Simulation summary

HfSnS$_4$ in Pnc2; DFT-HSE06; calculated energy gap 0.83 eV
Ti5Cu3 in Im-3m; DFT-HSE06; calculated energy gap 0.00 eV
B$_4$PAsSb$_2$ in Pmm2, 2 GPa; DFT-HSE06; calculated energy gap 0.84 eV
Lu$_2$InSn$_3$O$_6$ in C2/m, -2% isotropic strain within the (010) plane; DFT-HSE06; calculated energy gap 0.00 eV
CuAuCdSnTe4 in I-4; DFT-HSE06; calculated energy gap 0.35 eV
Li3As in Fm-3m; r2SCAN+D3(BJ); calculated energy gap 1.65 eV
SrB$_2$SiS$_6$ in P1; DFT-HSE06; calculated energy gap 3.75 eV
Mg$_2$Cd$_3$HgTe$_6$ in P3m1; mBEEF; calculated energy gap 0.75 eV
Hf$_2$WTiSi$_4$ in Pmm2; DFT-PBEsol; calculated energy gap 0.00 eV
BaPtCuZn in R3m; WC; calculated energy gap 0.00 eV
SnSi3 in Cmcm; DFT-r2SCAN; calculated energy gap 0.45 eV
NaAgCl$_6$ in R$\bar{3}$; HISS; calculated energy gap 1.38 eV
LiF$_2$ in P$\bar{1}$; DFT-r2SCAN; calculated energy gap 3.30 eV
CaGaAlSe$_2$S$_2$ in P2$_1$, ε$_{biax}$ = +1.6% in the (010) plane, all other strains zero; DFT-HSE06; calculated energy gap 2.36 eV
MgCd$_4$Te$_5$ in I$\bar{4}$m2, -3% isotropic strain within the (001) plane; optB88-vdW; calculated energy gap 0.81 eV
niobium arsenide in I4$_1$md, ε$_{biax}$ = +2.4% in the (100) plane, all other strains zero; HISS+SOC; calculated energy gap 0.00 eV [measured: unstrained NbAs (I41md): band gap = 0 eV (a metal, no gap)]